We ran r²SCAN+rVV10 on Cs₂ZrO₃ in Cmcm and found that its bulk modulus K is 33 GPa.
When CrSn₂O₄(PO₄)₂ (001) in P2₁/c is calculated with band alignment in G0W0 (on r²SCAN's bands), the G₀W₀ ionisation potential (IP) is 10.82 eV and the G0W0 electron affinity is 5.80 eV.
When the hydrogen interstitial (Hᵢ) in HgBe₄Te₅ in I4̄ is calculated with the study of a defect (r²SCAN, against HSE06's band edges), the ΔEf of the defect at midgap under optimal growth conditions for its formation is 1.72 eV.
We ran r2SCAN on FeAs₃ in P2₁/c and found that its calculated direct band gap is 0.45 eV.
When the (113) surface of Ti2Ru4SnSi in P4/mmm is calculated with r2SCAN, the surface energy per unit area is 2.5 J/m².
When Li on Zn's site in CdZn4Te5 in P3m1 is calculated with derived from HSE06, and from the study of a defect (r²SCAN+rVV10, against HSE06's band edges), the depth of the dopant acceptor level from the nearest band edge is 0.19 eV.
When LaAg₃₅ in P6̄m2 is calculated with LDA, the ρ_calc is 10.95 g/cm³, the energy above the convex hull of competing phases is 39 meV per atom and the electronic DOS g(EF) is 0.30 per eV per atom.
We ran r2SCAN on Pd₁₅Te₄ in P2₁3 (non-spin-polarized) and found that its cell volume per atom is 17 Å^3/atom.
When SrMgGe in Pnma is calculated with r2SCAN, the ΔHf is -0.6 eV per atom.
When Fe in Pmmm is calculated with r2SCAN, the magnetization M is 2.7 μB per atom. As measured, Fe (bcc, Im-3m) has a saturation moment per atom of 2.2 μB.
We ran r2SCAN on Tl₄P₂O₇ in P3̄m1 and found that its magnetization M is 0.0 μB per atom.
We ran r²SCAN+rVV10 on Mg₂SnTe₂I₂ in R3̄m and found that its ρ_calc is 5.07 g/cm³, its energy above the convex hull of competing phases is 42 meV per atom and its cohesive energy Ec is 3.00 eV per atom.
When YWN₃ in Ia3̄ is calculated with a learned potential, on a structure that the potential relaxed and DFT didn't, the volume of the MLFF-optimized structure without DFT optimization is 13.19 Å^3/atom, the ΔEf with both energy and relaxation from an ML potential instead of DFT is -0.980 eV per atom and the MLP-predicted formation energy with respect to competing phases for a structure relaxed by the MLP only, without DFT is 40 meV per atom.
When YAl(BO3)2 in Ibam is calculated with r2SCAN, the shear elastic modulus is 53 GPa and the Young modulus is 140 GPa.
We ran r2SCAN on Sr₃GaTe₄ in R3̄m and found that its ΔHf is -1.6 eV per atom.
We ran r2SCAN on Hf₂Ta₃CuC₄N₂ (0001) in R3̄m and found that its surface energy per unit area is 1.3 J/m².
When BeAl2GeO6 in Pna21 is calculated with r2SCAN, the ΔHf is -2.8 eV per atom.
When Mg₃Hg₄Si₃S₁₃ in P4̄3n is calculated with r²SCAN+rVV10, the magnetization M is 0.0 μB per atom.
We ran r2SCAN on BaCaH4 in P21/c and found that its ΔHf is -0.6 eV per atom.
When LiCuWO₄ in R3̄ is calculated with r²SCAN+U, the ρ_calc is 5.38 g/cm³ and the energy above the convex hull of competing phases is 88 meV per atom.
We ran r2SCAN on W5ReSi12 in Cmme and found that its shear elastic modulus is 193 GPa and its Young modulus is 454 GPa.
We ran HSE06+D3 on GaSbO₃ in Pnma and found that its cell volume per atom is 13 Å^3/atom.
We ran DD-RSH-CAM with spin-orbit coupling on K₁₂Cd₆Te₁₁ in Cm and found that its calculated excess of the smallest direct bandgap over the fundamental bandgap at the DD-RSH-CAM level is 0.00 eV.
We ran r2SCAN on Ba₂Si₃O₈ (100) in P2₁ and found that its surface energy per unit area is 0.8 J/m².
We ran r²SCAN+rVV10 on ordered CuGa₀.₇₅Al₀.₂₅Te₂ in P4̄ and found that its ΔHf is -0.3 eV per atom.
When Ba₃Si₆O₁₂N₂ (111) in Cm is calculated with r2SCAN, the surface energy per unit area is 0.9 J/m².
When Zr₁₉MoSb₁₂N₃Te in P312 is calculated with r2SCAN, the ρ_calc is 7.78 g/cm³, the energy above the convex hull of competing phases is 75 meV per atom, the cohesive energy Ec is 5.40 eV per atom and the electronic DOS g(EF) is 0.52 per eV per atom.
We ran HSE06 on AlSb in Pm3̄n and found that its calculated direct band gap is 1.40 eV and its calculated band-gap energy (incl. SOC) is 1.14 eV. Experiment gives AlSb (phase not stated) a smallest direct gap of 2.38 eV (25 K). Experiment gives AlSb (zincblende, F-43m) a band gap of 1.6 eV (0 K).
When TaMnAl in Cmcm is calculated with r2SCAN, the cell volume per atom is 15 Å^3/atom.
We ran r2SCAN on MoAlGe in Cmcm and found that its ΔHf is -0.1 eV per atom.
When RbLiCN₂ in P4/nmm is calculated with r²SCAN+rVV10, the magnetization M is 0.0 μB per atom.
We ran r2SCAN on Y₃Ni₂RhAs₃ (001) in Cmcm (non-spin-polarized) and found that its work function Φ is 2.4 eV.